[vdW-DF3-opt2] triclinic C16H12O2Se9 (space group P-1), on the lattice of C16H12O2S9 (remark: doubtful: the cell isn't fully relaxed): orientationally averaged effective hole mass (harmonic average) = 1.538 m_0
[vdW-DF3-opt1] CdPb4Te5 (space group I4/mmm) (remark: doubtful: the gap is so narrow that the bands may be inverted): electron effective mass m* = 0.15 m_0
[PBEsol] La4Au3Li (space group Pmm2), on the lattice of La4Au3Zn: density of electronic states g(E) within roughly 0.2 eV on either side of the Fermi level = 0.991 states/eV per atom, Hill shear modulus = 7.44 GPa, modulus of elasticity (Hill average) = 21.38 GPa, Poisson's ratio (Hill) = 0.438, longitudinal sound speed in the polycrystalline material = 2.726 km/s, shear sound speed (polycrystalline) = 0.907 km/s
[GLLB-SC] triclinic Zn6S2Te3Se (space group P1), at 2 GPa: electron effective mass m* = 0.13 m_0
[r²SCAN] tetragonal ZnCo2Lu3 (space group P4/mmm): frequency of the lowest Γ-point optical mode (negative values denote imaginary frequencies) = 63.04 1/cm
[r²SCAN+rVV10] rhombohedral chromic chloride: volume per atom = 21.9 A^3/atom [measured: CrCl3 (P3212): volume 22.60 Å³/atom (diffraction)]
[PBEsol] Ga2Te3 (space group I41md), on the lattice of Al2Te3: mean distance to the closest neighbouring atom = 2.599 Å, mean Ga-site bond distance (CN = 4) = 2.639 Å
[r²SCAN] monoclinic ZnHgBe2S4 (space group Cm): volume per atom = 18.4 A^3/atom
[PET-OMat-S (machine-learned potential)] trigonal AlNiCo (space group P3m1): bulk modulus = 147 GPa
[rVV10] monoclinic C10Br8N2 (space group P2_1/c): formation energy from the elements = 0.27 eV/atom
[PET-OMat-S (machine-learned potential)] rhombohedral Ni5Fe3 (space group R-3m), at 5 GPa: volume per atom = 10.3 A^3/atom
[GW (G0W0 from r²SCAN)] orthorhombic cyclooctasulfur oxide (space group Pca2_1): theoretical lowest direct band-gap energy E_dir = 3.964 eV